rhombohedral ScGaCO in R-3m, rhombohedral | LDA | calculated smallest direct gap 1.331 eV
rhombohedral V2GaC in R-3m, rhombohedral | PBEsol | volume 11.7 Å³ per atom
AgAuSe2 in C2/m | HSE06 (remark: doubtful: it includes the strain energy of another functional's geometry) | formation energy -0.12 eV per atom
K3MgZnBiO6 in C2 | PBEsol | elastic Debye temperature 415.3 K
rhombohedral Pb2Zn3Se3Te2 in R3m, rhombohedral | vdW-DF-cx | formation energy -0.32 eV per atom
VMo2Mn in F-43m | PBEsol | lowest optical phonon at the zone centre (negative if imaginary) 212.4 cm⁻¹
LiCa4P3N6 in Im-3m | HSE06 | bulk modulus 64 GPa
orthorhombic La4Te3SeCl4 in Fmm2, orthorhombic | HSE06+D3(BJ) | highest zone-centre vibration of the computed cell 219.7 cm⁻¹
rhombohedral Sr2PAt in R-3m, rhombohedral | TASK | calculated band gap 2.86 eV
hexagonal scandium monotelluride (ScTe) in P63/mmc, hexagonal, at 3 GPa | r2SCAN | volume 24.4 Å³ per atom; vs expt.: ScTe (P63/mmc) at ambient pressure: volume = 24.71 Å³/atom (293 K, diffraction)
NiRh2 in Immm | LDA | density of states within about 0.2 eV of the Fermi level 1.703 states/eV per atom | mean Fermi velocity 2.691 10⁵ m/s
tetragonal Rb2SrSnS4 in I-42m, tetragonal | r2SCAN (remark: without LO-TO splitting) | highest zone-center phonon 329 cm⁻¹
orthorhombic RbBeCl3 in Cmc21, orthorhombic, +2.4% uniaxial strain along [001], other dimensions held | r2SCAN (remark: without LO-TO splitting) | highest zone-center phonon 628 cm⁻¹
tetragonal Tl2TeS4 in I4/m, tetragonal | r2SCAN | static dielectric constant 26.7
tetragonal ScSi2TaO8 in I-4, tetragonal | PBEsol | hole mass (harmonic mean over directions) 1.431 m_e | shear modulus (Hill average) 109.1 GPa | Young's modulus (Hill average) 284.6 GPa | elastic constant C11 467.7 GPa | elastic constant C12 192.5 GPa
Sr2Ge in Fm-3m | HSE06 | formation energy -0.57 eV per atom
orthorhombic TaNbPt in Fmmm, orthorhombic | r2SCAN+rVV10 | calculated band gap 0.00 eV
tetragonal RbKAg2Se2 in P4mm, tetragonal | PBEsol+D3(BJ)-ATM | bulk modulus 37 GPa
Y2S3 in C2/m | PBEsol | highest zone-centre vibration of the computed cell 308.4 cm⁻¹
tetragonal K2PdH2 in I4/mmm, tetragonal | HSE06 | density 2.921 g/cm³ | mean distance to the nearest neighbour 2.140 Å | lattice constant a 4.140 Å | lattice constant c 12.38 Å | mean distance from the K site to its 5 nearest neighbours 2.903 Å
orthorhombic Cs3H2F in Immm, orthorhombic, +1.5% biaxial strain in the (001) plane, other dimensions held | PBEsol | calculated smallest direct gap 2.685 eV
ScMoSnN in P63mc | HSE06 | density of states within about 0.2 eV of the Fermi level 0.259 states/eV per atom
TiRh7 in Fm-3m, +3% biaxial strain in the (001) plane, other dimensions held | r2SCAN | lowest optical phonon at the zone centre (negative if imaginary) 99.26 cm⁻¹
tetragonal Mg2PtAg in P4/mmm, tetragonal | PBEsol | density of states within about 0.2 eV of the Fermi level 0.331 states/eV per atom | mean Fermi velocity 7.974 10⁵ m/s | shear modulus (Hill average) 30.11 GPa | Young's modulus (Hill average) 81.43 GPa | elastic constant C11 117.8 GPa | elastic constant C12 75.04 GPa
C54 titanium disilicide in Fddd, orthorhombic, -2.4% uniaxial strain along [100] | AM05 | density of states within about 0.2 eV of the Fermi level 0.363 states/eV per atom | energy relative to the unstrained cell 8.805 meV/atom | uniaxial stress, positive in tension -8.698 GPa
weberite-type La3TaO7 in Cmcm, +1% uniaxial strain along [100] | PET-OMat-S (machine-learned potential) | volume 15.3 Å³ per atom
rhombohedral B5Bi2As2Sb in R3m, rhombohedral, +2% biaxial strain in the (0001) plane | MACE-MPA-0 (machine-learned potential) | energy relative to the unstrained cell 7.981 meV/atom | mean in-plane stress, positive in tension 3.598 GPa
tetragonal Zn5S2Te3 in I-4m2, tetragonal | Stillinger-Weber (force field) | shear modulus (Hill average) 25.44 GPa | Young's modulus (Hill average) 68.77 GPa | elastic constant C11 143.9 GPa | elastic constant C12 53.14 GPa | elastic constant C13 57.95 GPa | elastic constant C33 87.81 GPa
cubic Fr2NaInF6 in Fm-3m, cubic | r2SCAN | electron effective mass 0.47 electron masses
tetragonal Ta2Cu2Si2AsP in P4mm, tetragonal | HSE06 | elastic constant C33 209.8 GPa | elastic constant C44 40.96 GPa | Poisson's ratio (Hill average) 0.316 | longitudinal speed of sound in a polycrystal 5.180 km/s | transverse speed of sound in a polycrystal 2.687 km/s | elastic Debye temperature 367.0 K
tetragonal Zn4S3Se in I4/mmm, tetragonal | r2SCAN | lowest optical phonon at the zone centre (negative if imaginary) -25.65 cm⁻¹
rhombohedral SrAg4P2 in R-3m, rhombohedral | r2SCAN | density 6.938 g/cm³ | mean distance to the nearest neighbour 2.693 Å | lattice constant a 4.474 Å | lattice constant c 24.07 Å | mean distance from the Ag site to its first shell of neighbours 2.821 Å